alpha-tin | revTPSS (remark: doubtful) | density of states within about 0.2 eV of the Fermi energy: 0.062 states/eV per atom
ZrVSe2Te2, 2D form, strained +0.8% along both in-plane axes | GGA-PBEsol | mean nearest-neighbor separation: 2.609 angstrom | distance between the outermost atomic planes: 3.419 angstrom | minimum distance from Te to its nearest neighbors: 2.743 angstrom | longest Te–X distance (X = first-shell neighbor): 2.897 angstrom
Pb2FeCoO6 (Fm-3m), at 12 GPa | PET-OMat-S (machine-learned potential) | average volume per atom: 10.8 Å³/atom
monoclinic TiHf2NbO8 (#12) | PET-OMat-S (machine-learned potential) | lowest ω_opt(Γ) (< 0 if imaginary): 37.00 cm^-1
rhombohedral ScLuO3 (#155) | r²SCAN | computed E_g (direct): 4.879 eV
cubic RePtSb (#216) | SevenNet-0 (machine-learned potential) (remark: without LO-TO splitting) | highest phonon wavenumber at q = 0 (without LO–TO splitting): 159 cm^-1
cubic silver selenide (#225) | GGA-PBE | average volume per atom: 22.3 Å³/atom [experiment: Ag2Se (P212121): volume = 19.80 Å³/atom (diffraction)]
tetragonal Ba2BiTaO6 (#123) | revPBE (remark: doubtful: it includes the strain energy of another functional's geometry) | enthalpy of formation: -2.30 eV/atom
SiGe3C4 (P-43m) | GW (G0W0@PBE) | computed energy band gap: 2.41 eV
cubic zirconium nitride | PET-MAD-S 1.6 (machine-learned potential) | Voigt–Reuss–Hill shear modulus: 132.1 GPa | E_Hill: 327.5 GPa | C11: 478.7 GPa | C12: 75.14 GPa | C44: 98.84 GPa | ν (Hill average): 0.240 [experiment: shear modulus = 160 GPa, Young's modulus = 510 GPa (fcc), C11 = 471 GPa (rock salt), C12 = 88 GPa (rock salt), C44 = 138 GPa (rock salt), Poisson's ratio = 0.25]
tetragonal TeMoO6 (#99), in the WMoO6 lattice | HSE | computed E_g (direct): 2.050 eV
orthorhombic LiCuS2 (#58) | GGA-PBEsol | average volume per atom: 16.0 Å³/atom
rhombohedral La2FeAlO6 (#148) | MACE-MPA-0 (machine-learned potential) | C44: 74.06 GPa
SnSi5C6 (P3m1), +2.4% biaxial strain in the (0001) plane | MACE-MPA-0 (machine-learned potential) | elastic strain energy: 17.98 meV/atom | mean in-plane stress σ_∥ (positive = tensile): 10.01 GPa
trigonal NiCuAl3 (#164) | SevenNet-l3i5 (machine-learned potential) | bulk modulus: 130 GPa
monoclinic CdSnGe2O4 (#8) | HSE06@PBE | computed E_g (direct): 1.942 eV
monoclinic ordered In0.5Ga0.5P0.5As0.5 (#8), ε_biax = -2.25% in the (001) plane | GGA-PBE | longest As–X distance (X = first-shell neighbor): 2.628 angstrom | strain along the (001) plane normal: 1.761 %
In3GaP2As2 (Cm), -2% biaxial strain in the (001) plane | GGA-PBE | computed energy band gap: 0.00 eV
ZrNBr, sheet | HSE | ionization energy: 7.16 eV
trigonal Zn6S5Te (#156) | GGA-PBE | enthalpy of formation: -0.77 eV/atom
W2MoS5Se (Cm), +1% uniaxial strain along [010] | PET-MAD-S 1.6+D3(BJ) (machine-learned potential) | elastic strain energy: 1.290 meV/atom | uniaxial stress (+ tensile, − compressive): 2.205 GPa
monoclinic Ag5Ti2F13 (#12), ε_biax = +1.5% in the (001) plane | GGA-PBE | computed energy band gap: 2.07 eV
Zintl phase sodium thallide | PET-OMat-S (machine-learned potential) | lowest ω_opt(Γ) (< 0 if imaginary): 57.56 cm^-1
tetragonal Hf2Nb2CrN5 (#139), ε_biax = +1.2% in the (001) plane | GGA-PBEsol | cell length a: 3.144 angstrom | lattice parameter c: 21.70 angstrom | calculated density: 10.29 g/cm³ | mean nearest-neighbor separation: 2.115 angstrom | minimum distance from N to its nearest neighbors: 2.040 angstrom | longest N–X distance (X = first-shell neighbor): 2.296 angstrom